Mg2ZnO3 (space group C2/m), (100) surface, 19.2 Å film
functional: DFT-PBE
calculated lowest direct band-gap energy E_dir: 2.564 eV

Hf5Ga3 (space group P63/mcm), neutral missing hafnium atom (8-fold site), 32-atom cell, Ga-rich
functional: MACE-MPA-0 (machine-learned potential)
defect formation enthalpy ΔHf: 1.7 eV

WMo3N4 (space group P-3m1), neutral Mo vacancy (site 2 of 2), 32-atom cell
functional: DFT-r2SCAN
electronic density of states near the Fermi level (within about 0.4 eV): 0.375 states/eV per atom

Hf2ZrTiWN5 (space group Imm2)
functional: DFT-r2SCAN
remark: doubtful: the cell and its end members may not have kept one structure
mixing energy relative to Hf2ZrTi2N5 and Hf2ZrW2N5 in the Imm2 structure: 15.53 meV/atom

PtSSe (space group P3m1), tin on the platinum site, 1 in 9
functional: rev-vdW-DF2
cell parameter a: 3.677 Å
unit-cell parameter c: 5.251 Å
mean dopant–neighbour distance over the 6 closest atoms: 2.622 Å
lattice volume change on a per-atom basis: 6.544 %

TiNbO4, (010) film, about 10 Å thick ({110} on the underlying tetragonal axes), with Se for the outermost O
functional: DFT-r2SCAN
electron work function: 4.7 eV

In2GaAs3(11-20) surface (space group P3m1), 6.4 Å film
functional: DFT-PBE
EA: 4.5 eV

ZrTiNbN3(010) surface (space group Imm2), 4.4 Å film
functional: DFT-PBEsol
average nearest-neighbor distance: 2.140 Å
slab thickness between the outermost nuclei: 2.523 Å
shortest interatomic distance d_min: 2.129 Å

paraelectric SbSI, tellurium on the iodine site, 1 in 8
functional: MACE-MPA-0+D3(BJ) (machine-learned potential)
substitution energy: 1.4 eV

Ga5As3Sb2(100) surface (space group C2), 4.7 Å film
functional: DFT-PBE
electron work function: 4.1 eV

ZrSnS2Se2 (space group P2/m), sheet, 1 layer
functional: DFT (LDA)
remark: doubtful
electronic density of states near the Fermi level (within about 0.2 eV): 0.189 states/eV per atom

TiSn3S4Te2Se2 (space group Cm)
functional: DFT-PBEsol
formation enthalpy: -0.5 eV/atom

HfTi4N5(001) surface (space group Immm), 15.1 Å film
functional: DFT-PBEsol
specific surface energy: 3.0 J m-2

NaLaO2(001) surface (space group I41/amd), 8.5 Å film
functional: HSE06@PBE
ionisation energy: 4.4 eV

AgFeAs (space group P4/nmm)
functional: DFT (LDA)
average volume per atom: 14 Å³ per atom

Ti3Nb3Bi2 (space group R32), (10-10) surface, 10.8 Å film
functional: DFT-PBEsol
average nearest-neighbor distance: 2.692 Å
slab thickness between the outermost nuclei: 9.132 Å
shortest interatomic distance d_min: 2.568 Å

Mg3H2Cl4, (100) film, about 7 Å thick (on the ordered crystal's own axes), with F for the outermost Cl
functional: DFT-PBEsol
calculated lowest direct band-gap energy E_dir: 4.617 eV

Al10As2Sb3P5 (space group Pm)
functional: DFT-PBE
remark: doubtful: it includes the strain energy of another functional's geometry
mixing energy relative to Al5AsSb4 and Al5AsP4 in the R3m structure: 43.90 meV/atom

Au5CuSn6(10-10) surface (space group P-3m1), 3.8 Å film
functional: DFT-PBE
specific surface energy: 0.5 J m-2

B2 NiAl(110) surface (space group Pm-3m), 8.2 Å film
functional: revPBE
electron work function: 4.7 eV
experiment: work function 4.81 eV (CsCl structure (B2), (110) face, photoemission low-energy cutoff)

NbMoS4 (space group Pmma), Ta substituting for Nb, 1 in 4
functional: PET-OMat-S (machine-learned potential)
remark: doubtful: it includes the strain energy of another functional's geometry
substitution energy: -0.1 eV

In2AlN2As (space group Cm)
functional: SevenNet-0+D3(BJ) (machine-learned potential)
transverse acoustic velocity vT in polycrystalline form: 2.033 km/s
θD^el: 262.6 K

PdAg3 (space group P-6m2), (11-20) surface, 4.2 Å film
functional: DFT-PBEsol
electron work function: 4.5 eV

In3GaN4 (space group Pm)
functional: DFT-PBEsol
average volume per atom: 14 Å³ per atom